| Formula | Space group | Case | measured | Method | Remark | Result |
|---|---|---|---|---|---|---|
| beta-quartz germania | P6₂22 | at 4 GPa | GeO2 (P42/mnm) at ambient pressure: volume = 9.26 Å³/atom (diffraction) | optB88-vdW | - | volume 16 Å3/atom |
| Mg2CdCo3O6 | P3m1 | - | - | PET-OMat-S (machine-learned potential) | without LO-TO splitting | ω_max(Γ) 579 cm⁻¹ |
| scandium aluminate (ScAlO₃) | R32 | -2.4% uniaxial strain along [0001] | - | PBE | - | calculated energy gap 4.2 eV |
| ZnMgNBr | R3m | at 0.5 GPa | - | r²SCAN+D3(BJ) | - | calculated minimum direct band gap 1.820 eV |
| Al₂GaInO₆ | Cm | +3% biaxial strain in the (100) plane | - | PBE | - | longest center-to-vertex distance in the O coordination polyhedron 2.274 Å; (100) out-of-plane strain -3.544 % |
| Re₂KS₆ | Fd3̄m | - | - | PBE | - | volume 26 Å3/atom |
| Pb2SbPO6 | Fm-3m | on the lattice of Ba2SbPO6 | - | PBE0@PBE | - | calculated minimum direct band gap 4.082 eV |
| rock-salt cerium phosphide | - | - | ordered moment = 0.81 μB (for Ce) | LDA | - | max. atomic spin moment ms 1.024 μB |
| indium monosulfide (InS) | P6̄m2 | +3% biaxial strain in the (0001) plane | unstrained InS (Pnnm): band gap = 1.9 eV (single crystal, 300 K, optical measurements) | PBE+D3(BJ) | - | calculated energy gap 0.2 eV |
| zinc-blende SiGe | - | - | - | PBE | - | volume 22 Å3/atom |
| PbCu₂GeS₄ | I4̄ | +1.2% biaxial strain in the (001) plane | unstrained PbCu2GeS4 (P31): smallest direct gap = 1.78 eV (powder, diffuse reflectance) | HSE06 | - | calculated minimum direct band gap 2.031 eV |
| Ti4GeSi7 | C2 | +2.4% shear strain between [001] and [010] | - | PBEsol | - | electronic DOS in a window of about ±0.4 eV centered on the Fermi energy 0.365 states/eV per atom |
| VSiC2 | P3m1 | - | - | PBE | - | electronic DOS in a window of about ±0.2 eV centered on the Fermi energy 0.437 states/eV per atom |
| NiTmSb | F4̄3m | - | - | PBE | - | magnetization M 0.5 μB/atom |
| HfSiC2 | P63mc | +3% uniaxial strain along [11-20], other dimensions held | - | PBEsol | - | elastic strain energy 9.743 meV/atom; uniaxial stress σ (positive in tension) 7.918 GPa |
| InSb₃Te₆ | Cm | - | - | PBE+D3(BJ) | - | electronic DOS in a window of about ±0.2 eV centered on the Fermi energy 0.100 states/eV per atom |